Simulation summary

PBEsol+D3 predicts that zinc-blende AlP [F-43m] (at 4 GPa) has a V/N of 19 Å³/atom. DFT (PBEsol) gives ordered Hf₀.₂₅Ti₀.₇₅N [P4/mmm, no. 123] an intrinsic resistivity at 300 K of 21 micro-ohm cm. DFT (PBE) gives B2 CuY (remark: without LO-TO splitting) an ω_max(Γ) of 134 cm^-1. GW (G0W0 from PBE) predicts that zinc-blende ZnO (+1.5% biaxial strain in the (001) plane) has a calculated minimum direct band gap of 1.725 eV. Experiment gives unstrained ZnO (zinc blende, F-43m) a band gap of 3.27 eV. DFT (PBEsol) gives tetragonal SrC2 [I4/mmm] a calculated minimum direct band gap of 2.246 eV. DFT (PBEsol) gives L12 PdCu₃ [Pm3̄m, no. 221] (on the lattice of AuCu3) (remark: doubtful) a mean magnitude of the group velocity on the Fermi surface of 6.205 10⁵ m/s. DFT (PBE) gives L12 LaPd₃ (-3.6% biaxial strain in the (001) plane) a DOS near E_F (about ±0.2 eV) of 0.264 states/eV per atom and a mean magnitude of the group velocity on the Fermi surface of 6.988 10⁵ m/s. DFT (PBEsol) predicts that GeC (germanium carbide) [R3̄m, no. 166] (-1.2% uniaxial strain along [0001]) has a strain averaged over the two transverse directions of 0.105 %. DFT (PBEsol) predicts that SrAl₄ [I4/mmm, no. 139] (on the lattice of SrGa4) (remark: without LO-TO splitting) has an ω_max(Γ) of 423 cm^-1. DFT (PBEsol) gives LiNO₃ (lithium nitrate) [R3̄c, no. 167] a G_H of 28.66 GPa, a Hill-averaged Young's modulus of 70.61 GPa, a C11 of 104.3 GPa, a C12 of 29.96 GPa and a C13 of 16.89 GPa. PBE+D3(BJ) predicts that 2H-tin disulfide [P3̄m1, no. 164] has a K_0 of 37 GPa. As measured, it has a bulk modulus of 29 GPa (berndtite, single crystal, isothermal, linear P-V fit to 5 GPa, static compression). WC gives Nb₂VB₆ [R3̄m, no. 166] (remark: doubtful: it includes the strain energy of another functional's geometry) an E_mix (ref. NbB₂ and VB₂, both P6/mmm) of 29.95 meV per atom. DFT (PBE) predicts that RhPtAl₂ [P4/mmm, no. 123] has a frequency of the lowest Γ-point optical mode (negative values denote imaginary frequencies) of 95.58 cm^-1. DFT (PBEsol) gives W5Mo3 [R32] a frequency of the lowest Γ-point optical mode (negative values denote imaginary frequencies) of 107.1 cm^-1, an ab-plane electron-phonon resistivity at 300 K of 16.75 micro-ohm cm, an e-ph resistivity at 300 K (I ∥ c) of 16.67 micro-ohm cm, an e-ph coupling constant of 0.318 and an electron mean free path (EMFP) at 300 K of 8.568 nm. DFT (PBE) predicts that AgCuSn [F4̄3m, no. 216] (on the lattice of AgCuAl) has a DOS near E_F (about ±0.2 eV) of 0.332 states/eV per atom and a mean magnitude of the group velocity on the Fermi surface of 12.34 10⁵ m/s. DFT (PBEsol) gives 2H-zinc sulfide (+0.5% uniaxial strain along [0001]) a K_0 of 79 GPa. Experimentally, unstrained ZnS (P63mc) has a bulk modulus of 76.4 GPa (single crystal). DFT (PBEsol) gives TaGeSi [I4mm, no. 107] an ab-plane electron-phonon resistivity at 300 K of 9.108 micro-ohm cm, an e-ph resistivity at 300 K (I ∥ c) of 12.46 micro-ohm cm, an e-ph coupling constant of 0.274 and an electron mean free path (EMFP) at 300 K of 13.74 nm. In the lab, TaGeSi (P6222) shows a resistivity of 60 μΩ cm (298 K). PET-OMat-S (machine-learned potential) gives Cd2STe [P-4m2] (+0.75% biaxial strain in the (001) plane) an energy difference ΔE with respect to the unstrained lattice of 0.491 meV per atom and a direction-averaged in-plane stress σ_ip (positive for tension) of 0.338 GPa. PET-MAD-S 1.6 (machine-learned potential) gives α-calcium fluoride (-1% biaxial strain in the (001) plane) an orientation-averaged phonon thermal conductivity at 300 K of 9.896 W m-1 K-1, an in-plane (⊥ c) lattice thermal conductivity at 300 K of 9.570 W m-1 K-1, a phonon thermal conductivity along the c-axis at 300 K of 10.55 W m-1 K-1 and an average lattice thermal conductivity of the isotopically pure crystal at 300 K of 9.947 W m-1 K-1. In experiments on unstrained CaF2 (Fm-3m), the thermal conductivity is 9.7 W/(m K) (Kodak Irtran 3). In experiments on unstrained CaF2 (cubic, Fm-3m), the thermal conductivity is 9.71 W/(m K) (single crystal, 309 K). DFT (PBEsol) predicts that CsO3Cl [R3m] has a V/N of 19 Å³/atom. Experimentally, it has a volume of 19.67 Å³/atom (298 K, diffraction). HSE06@PBE predicts that SrSe (strontium selenide) [Fm3̄m, no. 225] (on the lattice of SrS) has a calculated minimum direct band gap of 3.458 eV. When unstrained SrSe (NaCl type, Fm-3m) is measured, the smallest direct gap is 4.47 eV (single crystal, 2 K, direct gap at X point). DFT (PBEsol) gives SiC (silicon carbide) [P3m1, no. 156] (at 7.5 GPa) a change in cell volume of -3.134 %. PET-OMAD-S (machine-learned potential) gives Ta2TiC3 [Immm] a ΔE_f of -0.8 eV atom⁻¹. PBEsol+D3(BJ) gives Ca₂PI [R3̄m, no. 166] an electron band mass of 0.43 m0.